Compound	Symmetry	Case	expt.	Theory	Remark	Result
SnGeBi2Te5	Cm	-	-	GGA-PBEsol	-	unit-cell parameter a 13.66 Å; cell length b 6.181 Å; c-axis length 9.623 Å; ρ 7.094 g/cm^3; mean NN distance 2.945 Å; cell angle beta (conventional cell) 134.1 deg
ScGaMgO4	R3m	+3% biaxial strain in the (10-10) plane	-	GGA-PBE	-	V/N 12.0 Å3/atom
Fe2PtNi2	Cm	-	-	GGA-PBEsol	-	V/N 11.8 Å3/atom
Ni6Pt2GeSi7	Pm, No. 6	-2% biaxial strain in the (001) plane	-	SevenNet-0 (machine-learned potential)	-	strain energy 5.023 meV atom⁻¹; half-trace of the in-plane stress tensor (compression negative) -3.071 GPa
TaVO4	I41md, No. 109	+2% biaxial strain in the (001) plane	-	GGA-PBEsol	-	unit-cell parameter a 6.759 Å; c-axis length 5.849 Å; ρ 7.355 g/cm^3; mean NN distance 1.984 Å; shortest V–X distance (X in the first shell) 1.999 Å; largest V–ligand distance in the first coordination shell 2.013 Å
Zn5CdS5Te	P3m1, No. 156	-	-	MACE-MPA-0 (machine-learned potential)	-	enthalpy of formation -0.68 eV atom⁻¹
ReTiS3Te	P3m1, No. 156	-	-	SevenNet-0 (machine-learned potential)	doubtful: it includes the strain energy of another functional's geometry	enthalpy of formation -0.60 eV atom⁻¹
Al2SiO5	Pnnm	+4.5% uniaxial strain along [001], other dimensions held	unstrained Al2SiO5 (andalusite, Pnnm): band gap 9.2 eV (300 K, normal-incidence specular reflectance)	HSE06@PBE	-	calculated E_g 6.41 eV
AlGaCu2O4	P-3m1, No. 164	+3% biaxial strain in the (0001) plane, other dimensions held	-	GGA-PBE	-	mean NN distance 1.918 Å; shortest Cu–X distance (X in the first shell) 1.885 Å; largest Cu–ligand distance in the first coordination shell 1.890 Å
Pt7Co6Fe	P4/mmm, No. 123	-	-	GGA-PBE	-	unit-cell parameter a 2.700 Å; c-axis length 26.14 Å; ρ 15.47 g/cm^3; mean NN distance 2.668 Å; shortest Fe–X distance (X in the first shell) 2.698 Å; largest Fe–ligand distance in the first coordination shell 2.700 Å
HfZrNb2O8	Pmm2	-0.5% biaxial strain in the (001) plane	-	GGA-PBEsol	-	unit-cell parameter a 3.535 Å; cell length b 7.047 Å; c-axis length 5.078 Å; ρ 7.660 g/cm^3; mean NN distance 2.042 Å; shortest Nb–X distance (X in the first shell) 2.011 Å
FePO4 (iron phosphate)	Cmcm, No. 63	-	density 3.86 g/cm³ (ε, orthorhombic, CrVO4 type, 298 K, average of several determinations, X-ray crystal structure), a = 5.231, b = 7.774, c = 6.333 Å (neutron powder diffraction, on the paper's own axes)	GGA-PBEsol	-	ρ 3.876 g/cm^3; mean NN distance 1.603 Å; unit-cell parameter a 5.270 Å; cell length b 7.808 Å; c-axis length 6.282 Å; average distance from the P site to its 4 nearest neighbors 1.548 Å
BiAgPI	Pm, No. 6	at 1.5 GPa	-	LAK	doubtful	density of states N(E) averaged over approximately E_F ± 0.2 eV 0.234 states/eV per atom
WTaN2	P-6m2, No. 187	-	-	GGA-PBE	-	enthalpy of formation -0.79 eV atom⁻¹
Ti4AlN3	P63/mmc	-1% biaxial strain in the (0001) plane	unstrained Ti4AlN3 (P63/mmc): volume 11.33 Å³/atom (diffraction)	PET-MAD-S 1.6 (machine-learned potential)	-	V/N 11.1 Å3/atom
Ru11Nb	R32, No. 155	-	-	GGA-PBEsol	-	calculated E_g 0.00 eV
rock-salt hafnium carbide	Fm-3m, No. 225	-	-	GGA-PBE	without LO-TO splitting	highest optical phonon frequency at Γ 432 1/cm
wurtzite InP	P63mc	-	InP (F-43m): highest zone-centre phonon 304 cm⁻¹ (at room temperature, by Raman scattering, on a single crystal)	r²SCAN+D4	without LO-TO splitting	highest optical phonon frequency at Γ 336 1/cm
orthorhombic tridymite (silica)	C2221, No. 20	+1% biaxial strain in the (001) plane	-	non-SCC DFTB (tight binding)	-	strain energy 0.650 meV atom⁻¹; half-trace of the in-plane stress tensor (compression negative) 0.748 GPa
InAlPAs	P3m1	-	-	GGA-PBEsol	-	enthalpy of formation -0.32 eV atom⁻¹
YPb3	Pm-3m	on the lattice of CaPb3	-	GGA-PBEsol	doubtful: the k-mesh, or the interpolation on it, may be too coarse	density of states N(E) averaged over approximately E_F ± 0.2 eV 0.523 states/eV per atom; average v_F 6.010 10⁵ m/s
Ca3P2 (calcium phosphide)	P-3m1, No. 164	-2% uniaxial strain along [11-20]	-	LDA	-	directionally averaged hole effective mass (harmonic mean) 0.489 m_e; strain energy 1.328 meV atom⁻¹; tension-positive uniaxial stress -0.792 GPa
WMoS4	P-6m2, No. 187	+1% biaxial strain in the (0001) plane	unstrained WMoS4 (alloy, P63/mmc): band gap 1.4 eV (photoluminescence at ambient conditions)	PBE0@PBE	-	calculated E_g 1.93 eV
NiO (nickel oxide)	-	2D sheet	-	revPBE	-	density of states N(E) averaged over approximately E_F ± 0.2 eV 0.639 states/eV per atom; near-E_F spin polarization -46.48 %; max. atomic spin moment m_s 0.986 μB